With r²SCAN+rVV10, we obtain for monoclinic SiTeS (C2/m) a formation energy of -0.38 eV per atom. With DFT-r2SCAN, we obtain for monoclinic In2Si2O7 (indium disilicate) (P2_1/c) a formation energy of -2.51 eV per atom. Calculations on AgCdGaS3 (Cm) with DFT-r2SCAN yield a formation energy of -0.66 eV per atom. Calculations on tetragonal Ag3Hg2In3Te8 (P-4) with DFT-r2SCAN yield a formation energy of -0.33 eV per atom. Calculations on orthorhombic Lu3Ru2Ge3 (Cmcm) with DFT-r2SCAN yield a formation energy of -0.82 eV per atom. With r²SCAN+rVV10, we obtain for wurtzite-stannite copper zinc germanium sulfide a formation energy of -0.56 eV per atom. In the lab, Bi2O2Se (I4/mmm) shows a formation enthalpy of -437.7 kJ/mol (298 K, temperature dependence of measured decomposition pressure). Calculations on Bi2O2Se (I4/mmm) with DFT-HSE06 yield a formation energy of -0.90 eV per atom. Calculations on KBa4O5 (Immm) with DFT-PBEsol yield a formation energy of -2.25 eV per atom. With DFT-r2SCAN, we obtain for orthorhombic YAlGeO5 (Pbam) a formation energy of -3.00 eV per atom. With DFT-r2SCAN, we obtain for orthorhombic Na2Ga2Ge (Cmcm) a formation energy of -0.14 eV per atom. Calculations on Zr3N (R-3c) with DFT-r2SCAN yield a formation energy of -1.02 eV per atom. With DFT-r2SCAN, we obtain for rhombohedral Sc2SiS (R-3m) a formation energy of -1.42 eV per atom. Calculations on orthorhombic perovskite CaCrO3 with DFT-r2SCAN yield a formation energy of -2.68 eV per atom. Experiment gives NaH3Se2O6 (P21/c) a formation enthalpy of -1316.6 kJ/mol (single crystal, 298.15 K, solution/reaction calorimetry). With r²SCAN+rVV10, we obtain for monoclinic NaH3Se2O6 (sodium trihydrogen selenite) (P2_1/c) a formation energy of -1.09 eV per atom. With DFT-r2SCAN, we obtain for cubic Sc3Te4 (I-43d) a formation energy of -1.19 eV per atom. With r²SCAN+rVV10, we obtain for tetragonal CuGa3As2Te2 (P-4m2) a formation energy of -0.36 eV per atom. Calculations on orthorhombic Bi2TeS2 (Pnma) with r²SCAN+rVV10 yield a formation energy of -0.35 eV per atom. Calculations on orthorhombic Sr2PtGa (Amm2) with rev-vdW-DF2 yield a formation energy of -0.70 eV per atom. With r²SCAN+rVV10, we obtain for Bi2ScS4Cl (C2/m) a formation energy of -1.15 eV per atom. With DFT-r2SCAN, we obtain for rhombohedral ordered Mg2Ge0.5Si0.5 (R-3m) a formation energy of -0.28 eV per atom. Calculations on perovskite potassium zinc fluoride with DFT-r2SCAN yield a formation energy of -2.84 eV per atom. With DFT-r2SCAN, we obtain for monoclinic Er2CoGe2 (C2/m) a formation energy of -0.78 eV per atom. Calculations on monoclinic ordered Na1.5Li0.5ThS3 (C2/m) with DFT-HSE06 yield a formation energy of -1.82 eV per atom. Calculations on hexagonal Nb4Cu3 (P6/mmm) with DFT-r2SCAN yield a formation energy of 0.02 eV per atom.